Q: What does r²SCAN, at 300 K with vibrations give for beta-ZrSi (space group Cmcm)?
A: The vibrationally corrected r²SCAN volume at room temperature is 17.77 Å3/atom.
Experimentally, ZrSi (Cmcm) has a volume of 17.49 Å³/atom (diffraction).

Task: estimate the r²SCAN, at 300 K with vibrations result for MgHf3N4 (space group Pm-3m).
Answer: vibrationally corrected r²SCAN volume at room temperature 11.39 Å3/atom

Q: What does r²SCAN, at 300 K with vibrations give for GdNiC2 (space group Amm2)?
A: The vibrationally corrected r²SCAN volume at room temperature is 12.57 Å3/atom.

Q: What does r²SCAN, at 300 K with vibrations give for TiAuGa2 (space group P4/mmm)?
A: The vibrationally corrected r²SCAN volume at room temperature is 16.11 Å3/atom.

Q: What does r²SCAN+rVV10, at 300 K with vibrations give for NiAs-type TiSb (space group P63/mmc)?
A: The vibrationally corrected r²SCAN volume at room temperature is 22.00 Å3/atom.
In experiments on it, the volume is 22.91 Å³/atom (diffraction).

Q: What does r²SCAN, at 300 K with vibrations give for Mg2Co5B4 (space group Fmmm)?
A: The vibrationally corrected r²SCAN volume at room temperature is 10.27 Å3/atom.

Task: estimate the r²SCAN, at 300 K with vibrations result for Zr4AlC2 (space group Cmcm).
Answer: vibrationally corrected r²SCAN volume at room temperature 16.88 Å3/atom

Task: estimate the r²SCAN, at 300 K with vibrations result for Y3InN2 (space group P63/mmc).
Answer: vibrationally corrected r²SCAN volume at room temperature 19.14 Å3/atom

Q: What does r²SCAN, at 300 K with vibrations give for Ti3InC2 (space group P63/mmc)?
A: The vibrationally corrected r²SCAN volume at room temperature is 13.52 Å3/atom.

Task: estimate the r²SCAN, at 300 K with vibrations result for Zr4GaC2 (space group Cmcm).
Answer: vibrationally corrected r²SCAN volume at room temperature 16.62 Å3/atom

Q: What does r²SCAN, at 300 K with vibrations give for Ga6MoO12 (space group R-3)?
A: The vibrationally corrected r²SCAN volume at room temperature is 10.05 Å3/atom.

Q: What does r²SCAN, at 300 K with vibrations give for TbNi6Ge4 (space group R-3m)?
A: The vibrationally corrected r²SCAN volume at room temperature is 13.52 Å3/atom.

Task: estimate the r²SCAN, at 300 K with vibrations result for Li4Ca3Si2N6 (space group C2/m).
Answer: vibrationally corrected r²SCAN volume at room temperature 11.31 Å3/atom

Task: estimate the r²SCAN, at 300 K with vibrations result for ScInF6 (space group R-3).
Answer: vibrationally corrected r²SCAN volume at room temperature 15.94 Å3/atom

Q: What does r²SCAN+rVV10, at 300 K with vibrations give for Hf3Te2 (space group I4/mmm)?
A: The vibrationally corrected r²SCAN volume at room temperature is 25.00 Å3/atom.

Q: What does r²SCAN+rVV10, at 300 K with vibrations give for AgIn3As2S2 (space group P-4m2)?
A: The vibrationally corrected r²SCAN volume at room temperature is 26.27 Å3/atom.